Computed values

Co2TiGe (space group Fm-3m) was studied in r2SCAN, where its formation energy equals -0.50 eV per atom. As measured, it has a formation enthalpy of -237 kJ/mol (give or take 0.039, at 298 K, by direct synthesis calorimetry).